DFT results

Compound; Space group; System; Theory; Volume [Å³/atom]; expt.
open-framework Si (Si24); -; uniaxially strained by +0.8% along [010]; BEEF-vdW; 22.0; unstrained Si (Fd-3m): volume = 20.02 Å³/atom (300 K, diffraction)
trigonal silver fulminate (AgNCO); R-3, rhombohedral; -; PET-OMat-S+D3(BJ) (machine-learned potential); 16.8; volume = 16.27 Å³/atom (diffraction)
monoclinic Al2RbKSe4; Pm, monoclinic; -; r2SCAN meta-GGA; 34.1; -
orthorhombic Sn3GeSi2; Imm2, orthorhombic; -; PET-OMAD-S (machine-learned potential); 27.3; -
orthorhombic RhLi3O4; Cmmm, orthorhombic; (010) plane strained biaxially by +1%; HSE06 hybrid DFT; 8.8; -
Zr3PtRh2Zn3; P-62m; -; PET-OMat-S (machine-learned potential); 17.3; -
hexagonal AlPdTi; P6_3/mmc, hexagonal; (0001) plane strained biaxially by +2%; EAM (force field); 17.5; -
orthorhombic AlYB; Cmcm, orthorhombic; -; DFT (PBEsol); 17.1; -
hexagonal AlAuNb; P6_3/mmc, hexagonal; -; r2SCAN meta-GGA; 16.7; -
Rb2LuGaBr6; R-3; -; PET-OMAD-S (machine-learned potential); 34.2; -
rhombohedral Hg6MgSe5Te2; R3m, rhombohedral; -; MACE-MPA-0 (machine-learned potential); 32.5; -
CoAg3Zn4; P4/mmm; -; DFT (PBEsol); 14.2; -